Computed values

formula  space group  system  functional  result  measured
Lu4TaNb3O16  P2, monoclinic  -  r2SCAN+rVV10  total magnetic moment per atom 0.00 Bohr magnetons per atom  -
SnBr4  P21/c  -  DFT-HSE06  calculated smallest direct gap 3.65 eV  -
KCo2S2  I4/mmm, tetragonal  double counting: fixed, kelvin: 600  PBEsol+DMFT at 600 K with a fixed double counting, paramagnetic  band gap of the paramagnetic state from DMFT 0.0 eV; DMFT mass enhancement 1/Z 3.1; DMFT Sommerfeld coefficient per mole of formula units 76.7 mJ/(mol K²); DMFT long-time local moment along one axis in the paramagnetic state, maximum over sites 1.4 μB; largest equal-time local moment along one axis in DMFT 1.85 μB  -
orthorhombic perovskite AgNbO3  Pbcm, orthorhombic  -  r2SCANh  calculated energy gap 2.97 eV  band gap 2.8 eV (polycrystal, UV-vis absorption)
LaNiC2  Amm2, orthorhombic  -  DFT-r2SCAN  crystal density 6.61 g cm⁻³; energy relative to competing phases -37 meV per atom; cohesive energy (E_coh) 6.30 eV atom⁻¹; density of states at the Fermi energy 0.51 per eV per atom  -
Ba2CrNpO6  P4/mbm, tetragonal  -  DFT-r2SCAN  largest local moment 2.42 μB; saturation magnetization 0.00 T; energy change from FM to the most stable non-FM ordering -35 meV per magnetic atom  -
altaite (PbTe)  -  -  DFT-PBE  mean atomic volume 35.4 Å^3/atom  volume 33.90 Å³/atom (diffraction)
CaFe4Ni8  I4/mmm, tetragonal  -  DFT-r2SCAN  crystal density 7.65 g cm⁻³; energy relative to competing phases 36 meV per atom; cohesive energy (E_coh) 4.54 eV atom⁻¹; density of states at the Fermi energy 0.69 per eV per atom  -
NiBe3P2  Pn-3m, cubic  -  DFT-r2SCAN  formation enthalpy -0.21 eV atom⁻¹  -
Hg5Al2Cl8  P-1, triclinic  -  r2SCAN+D4  calculated energy gap 1.41 eV  -
CsICl2  Pa-3, cubic  -  DFT-r2SCAN  crystal density 3.39 g cm⁻³; energy relative to competing phases -37 meV per atom; cohesive energy (E_coh) 2.45 eV atom⁻¹  CsICl2 (R-3m): density 3.86 g/cm³
Sr3MnO5  P4/mmm  -  r2SCAN+U  total magnetic moment per atom 0.00 Bohr magnetons per atom  -